Simulation summary

| crystal | symmetry | case | functional | calculated electronic band gap [eV] | observed |
|---|---|---|---|---|---|
| Zn4STe3 | Pmm2 | - | PBE0 | 2.62 | - |
| In2GaTe2Se | Immm | - | DFT (LDA) | 0.00 | - |
| rhombohedral AlN2Sc | R-3m, no. 166 | - | GW (G0W0 from PBEsol) | 1.97 | - |
| β-N4Si3 | - | -1% biaxial strain in the (10-10) plane | HSE06@PBE | 5.92 | unstrained N4Si3 (amorphous): band gap = 5.0 eV (approximate value) |
| cubic K2O4ZnZr | F-43m, no. 216 | at 3 GPa | PBE0@PBE | 4.25 | - |
| InGa2Sb2As | P3m1 | at 6 GPa | PBE0@PBE | 1.59 | - |
| Hf2La2O7 pyrochlore | - | - | B3LYP+D3(BJ)-ATM | 6.27 | Hf2La2O7 (Fd-3m): band gap = 5.6 eV (film, photoconductivity) |
| cubic C4SiSn3 | P-43m, no. 215 | - | HSE06@PBE | 2.40 | - |
| laitakarite (Bi4Se3) | R-3m | +0.8% biaxial strain in the (0001) plane | PBE+D3(BJ) | 0.00 | - |
| trigonal Bi2LaO6Ti | P3m1, no. 156 | - | LDA+U | 0.00 | - |
| rhombohedral CuGeMgO6Sn | R3, no. 146 | - | DFT (LDA) | 0.00 | - |
| trigonal AlGa3N4 | P3m1, no. 156 | - | HSE06@PBE | 3.63 | AlGa3N4 (alloy, P63mc): band gap = 3.95 eV (film, 106 nm, 300 K, spectroscopic ellipsometry) |
| filled skutterudite As12LaRu4 | Im-3, no. 204 | - | rSCAN | 0.00 | band gap = 0 eV (filled skutterudite, a metal, no gap) |
| trigonal Al2AsP | P3m1, no. 156 | - | GW (G0W0 from LDA) | 2.22 | - |
| rhombohedral Au4Y3 | R-3, no. 148 | on the lattice of Y3Pd4 | DFT (LDA) | 0.00 | - |
| zinc-blende CSi | - | - | GW (G0W0 from PBE) | 2.23 | band gap = 2.39 eV (3C) |
| tetragonal HgP4 | P41212, no. 92 | - | DFT-PBEsol | 0.50 | - |
| monoclinic Au2CuInSn4 | P2/m, no. 10 | +2.25% uniaxial strain along [100], other dimensions held | WC | 0.00 | - |
| rhombohedral Ga3InO6 | R-3, no. 148 | - | HSE06@PBE | 3.69 | (In0.25Ga0.75)2O3 (alloy): band gap = 4.55 eV (PLD film) |
| rhombohedral MnMo3NbTa | R3m, no. 160 | on the lattice of TaNbV3Mn | DFT-PBE | 0.00 | - |
| GeSi5N8 | Pm | -1.5% biaxial strain in the (001) plane | HSE06@PBE | 5.72 | - |
| tetragonal CuNb | P4/mmm, no. 123 | - | revPBE | 0.00 | - |
| Zn3S2Se | P3m1 | +1.2% biaxial strain in the (11-20) plane | HSE06@PBE | 2.28 | - |
| tetragonal BaO9Sn3Sr2 | P4/mmm, no. 123 | - | WC | 0.73 | - |